Computed values

Within r²SCAN+rVV10, spinel sodium tungstate is found to have a formation enthalpy of -2.4 eV/atom. When Na2WO4 (Fd-3m) is measured, the formation enthalpy is -369 kcal/mol (298 K). Within PET-OMAD-S (machine-learned potential), a SrGa2Al2(0 1 0) slab [Imm2] (8.9 Å slab) is found to have a γ_surf of 0.7 J/m². The neutral Cd vacancy (VCd) in NaCdSb [Pnma] (24-atom host supercell) was studied in r²SCAN, where its average outward breathing displacement of the defect's nearest neighbours equals -0.020 Å and its largest host-atom relaxation distance equals 0.274 Å. LiCuS [P63/mmc] was studied in r²SCAN+D3(BJ), where its computed Eg equals 1.4 eV. Measurements on LiCuS (phase not stated) find an optical gap of 2.5 eV (assuming forbidden direct transition, sputtered film, optical transmission and reflection). Hg substituting for In in Sc6CdIn [P-6m2] (1 in 6) was studied in r²SCAN (remark: doubtful), where its density of electronic states g(E) within roughly 0.4 eV on either side of the Fermi level equals 1.228 states/eV per atom. Within WC, a substitutional Li impurity at the Be site (LiBe) in quartz-type beryllium fluoride [P3121] (16.7% Li substitution) is found to have a total spin moment ms of the cell of 1 μ_B and a max. atomic spin moment ms of 0.189 μ_B. Within PBE, a two-dimensional crystal of tungsten ditelluride (WTe2) [Pmn21] (2L) (remark: doubtful: the result may have an error that comes from the set-up or the analysis) is found to have a WF of 4.3 eV. In experiments on WTe2 (Pmn21), the work function is 4.9 eV ((001) face, laser ARPES). Within AM05, a (1 0 0)-oriented surface of hafnia (HfO2) [P42/nmc] (5.4 Å slab) (remark: doubtful: it includes the strain energy of another functional's geometry) is found to have a γ_surf of 1.9 J/m². Within r²SCAN, a Li2AgGe(1 1 0) slab [Fm-3m] (8.7 Å slab) is found to have a density of electronic states g(E) within roughly 0.2 eV on either side of the Fermi level of 0.369 states/eV per atom. A substitutional Cu impurity at the Co site (CuCo) (site 1 of 2) in IrCo2NiSi4 [Pm] (1 out of 8) was studied in BLYP (remark: doubtful: it includes the strain energy of another functional's geometry), where its substitutional energy equals 1.0 eV. Within MS2, a two-dimensional crystal of lead(II) oxide (PbO) is found to have an ionization energy of 5.0 eV. Mg substituting for Al in wurtzite AlP [P63mc] (1 in 18) was studied in SevenNet-0 (machine-learned potential), where its substitutional energy equals 0.5 eV.